Calculated properties

crystal & symmetry & case & method & V/N [Å3/atom] & experimental value \\
\hline
orthorhombic ZnCdMgO3 & Pna2_1 & - & DFT (r2SCAN) & 13.1 & - \\
cubic PdIrCo6 & Fm-3m & - & DFT (r2SCAN) & 12.1 & - \\
monoclinic Ti4Fe11O20 & C2/c & - & r2SCAN+U & 11.1 & - \\
monoclinic NiBi6Ca5O12Cl6 & Pm & - & DFT (r2SCAN) & 18.7 & - \\
tetragonal Zn4V2Lu & I4/mmm & - & DFT (r2SCAN) & 15.5 & - \\
tetragonal Ta5B2As & I4/mcm & - & DFT (r2SCAN) & 14.1 & - \\
tetragonal Ag2Se & P4_2/m & nonmagnetic calculation & hybrid DFT (HSE06) & 26.7 & Ag2Se (P212121): volume 19.86 Å³/atom (290 K, diffraction) \\
monoclinic VCu2O3 & P2_1 & - & r2SCAN+U & 11.2 & - \\